Calculated properties

crystal & symmetry & case & experimental value & method & volume [Å³/atom] \\
\hline
Hf3Tb4O12 & P-1 & - & - & DFT (r2SCAN) & 13.2 \\
AlGaFe4Ta2 & P4/mmm & - & - & DFT-PBEsol & 12.5 \\
CoGaB2O6 & C2/c & - & - & r2SCAN+U & 7.7 \\
Mg2CuSe6 & P21/c & - & - & r2SCAN+rVV10 & 21.4 \\
AlSb7O19 & C2 & - & - & DFT (r2SCAN) & 11.3 \\
GaPr4La2Li2 & I4mm & - & - & DFT (r2SCAN) & 31.7 \\
orthorhombic germanium monosulfide & - & - & volume 20.54 Å³/atom (diffraction) & optB86b-vdW & 21.1 \\
cubic lithium nitride & - & - & Li3N (P6/mmm): volume 11.36 Å³/atom (diffraction) & DFT (r2SCAN) & 7.7 \\
LaGe3Sb3Se9S3 & R3c & - & - & DFT (r2SCAN) & 26.4 \\
Sc2MgO & R-3m & - & - & DFT (r2SCAN) & 17.2 \\
hafnium tritelluride & P21/m & - & - & vdW-DF3-opt2 & 28.6 \\
Zn4K10Ge4Se3S14 & R3m & - & - & hybrid DFT (HSE06) & 28.0 \\
ordered Hf0.5Zr0.5O2 & P-4m2 & - & - & hybrid DFT (HSE06) & 11.1 \\
V3O2F13 & P-1 & - & - & r2SCAN+U+rVV10 & 13.4 \\
chalcopyrite BeSiAs2 & - & - & - & r2SCAN+rVV10 & 18.8 \\
YGeO6As & P21/m & - & - & DFT (r2SCAN) & 12.4 \\
Be3I4Br2 & I-42d & - & - & HSE06+D3 & 28.1 \\
ordered Ta0.75Nb0.25C & Pm-3m & - & - & DFT (r2SCAN) & 11.1 \\
Bi3Ba & Pm-3m & - & - & r2SCAN+rVV10 & 33.3 \\
V2SiO5 & Fddd & - & - & r2SCANh & 11.1 \\
LaSiN2H & Pca21 & - & - & DFT-PBEsol & 12.2 \\
Ti2SiC3 & R3m & - & - & DFT (r2SCAN) & 10.3 \\
antiperovskite AlTi3N & - & - & - & DFT (r2SCAN) & 13.9 \\
Ti4BiAgBa2O12 & Amm2 & - & - & DFT (r2SCAN) & 12.8 \\
Cu3SeS2 & P-3m1 & - & - & DFT (r2SCAN) & 17.7 \\
Ta6CaO12 & Imm2 & - & - & DFT (r2SCAN) & 12.4 \\
La16As2O16Te3Se2 & C2/m & - & - & r2SCAN+rVV10 & 21.9 \\
Mg4Sb2S7 & P-1 & spin polarisation off & - & r2SCAN+rVV10 & 20.1 \\
Sn2SbS2I3 & Cmc21 & - & - & r2SCAN+rVV10 & 32.3 \\
Na3C6S & Pmmn & - & - & DFT (r2SCAN) & 12.5 \\
BiTlS4 & Ibca & - & - & r2SCAN+rVV10 & 24.3 \\
zinc diselenite & Pbcn & - & - & r2SCAN+D4 & 13.3 \\